When MnSn₂ (P4/mmm) is calculated with PET-OMat-S (machine-learned potential) (remark: not the ground state), the atomic volume is 23.3 Å^3/atom. When MnSn2 (I4/mcm) is measured, the volume is 20.13 Å³/atom (diffraction).
We ran MACE-MPA-0 (machine-learned potential) on Ni₃In₂Sn₃ (R-3m) and found that its elastic modulus C44 is 32.96 GPa, its Poisson's ratio ν_H in the Hill approximation is 0.387, its polycrystalline P-wave velocity is 3.428 km s⁻¹, its transverse elastic wave velocity in the polycrystal is 1.472 km s⁻¹ and its Debye temperature from elastic wave velocities is 183.0 K.
When Be₄FeSi (F-43m) is calculated with PET-OMat-S (machine-learned potential), the K_0 is 167 GPa.
When Lu₂TaN₃O (Immm) is calculated with DFT (r2SCAN), the electron effective mass is 0.24 mₑ.
We ran DFT (r2SCAN) on BaRh₃Sn₂ (P6/mmm) and found that its a is 6.077 Å, its unit cell dimension c is 3.964 Å, its theoretical density is 8.954 g/cm3 and its mean distance to the closest neighbouring atom is 2.790 Å.
When U₂NiAgSn₂ (P-6m2) is calculated with SOGGA11, the near-Fermi-level density of states (DOS, window half-width ≈ 0.2 eV) is 1.627 states/eV per atom and the largest single-site spin moment (m_max) is 0.000 μ_B.
We ran DFT (r2SCAN) on CoNiW2P4 (P-3m1) (at 3 GPa) and found that its near-Fermi-level density of states (DOS, window half-width ≈ 0.2 eV) is 0.304 states/eV per atom.
When K₂FeFCl₄ (P4/mmm) is calculated with DFT (PBEsol) (remark: not the ground state), the strong-absorption edge at α = 10 × 10⁴ cm⁻¹ is 1.665 eV, the R at 589 nm is 12.05 %, the n at 193 nm is 1.876 and the imaginary part of the refractive index at 193 nm is 0.180.
When PdNi₃GeSi₃ (R3) is calculated with DFT (r2SCAN), the a is 6.458 Å, the unit cell dimension c is 8.205 Å, the theoretical density is 7.385 g/cm3, the mean distance to the closest neighbouring atom is 2.383 Å, the shortest Pd–neighbor distance in the first coordination shell is 2.482 Å and the d_max from Pd to its first coordination shell is 2.884 Å.
When CBr₄ (I-42m) is calculated with HSE06+BSE, the binding energy E_bind of the lowest momentum-direct exciton is 2.100 eV and the energy of the lowest optically active exciton is 3.323 eV.
When B₄PAsSb₂ (Amm2) is calculated with MACE-MPA-0 (machine-learned potential) (remark: without LO-TO splitting), the highest-frequency Γ mode without LO–TO splitting is 508 1/cm.
We ran DFT (r2SCAN) on La3RuGa2Zn3 (P-62m) and found that its theoretical density is 7.167 g/cm3, its mean distance to the closest neighbouring atom is 2.709 Å, its a is 6.952 Å, its unit cell dimension c is 4.724 Å and its ⟨d⟩ from the La site to its 15 NNs is 3.393 Å.
We ran DFT-LDA on FeRh₃Al₂ (P4/mmm) (-2.4% (001) biaxial strain) and found that its near-Fermi-level density of states (DOS, window half-width ≈ 0.2 eV) is 0.515 states/eV per atom, its degree of spin polarisation around E_F is -48.09 %, its largest single-site spin moment (m_max) is 2.905 μ_B, its μ_orb of the most magnetic element is 0.071 μ_B, its E_strained − E_unstrained is 12.78 meV/atom and its average in-plane normal stress (+ tensile, − compressive) is -6.130 GPa.
We ran HSE12s on Bi₂Ge₃S₃Te₃ (R3m) and found that its calculated band-gap energy is 0.00 eV.
We ran HSEsol on MgSnF₆ (P4/mmm) (P4/mmm configuration, 33% heteroatomic pairs) (remark: doubtful: it includes the strain energy of another functional's geometry) and found that its energy relative to the Fm-3m ordering is 282.7 meV/atom.
When Bi₁₂HfO₂₀ (I23) (+1.2% (001) biaxial strain) is calculated with PET-OMAD-S (machine-learned potential), the E_strained − E_unstrained is 1.894 meV/atom and the average in-plane normal stress (+ tensile, − compressive) is 1.540 GPa.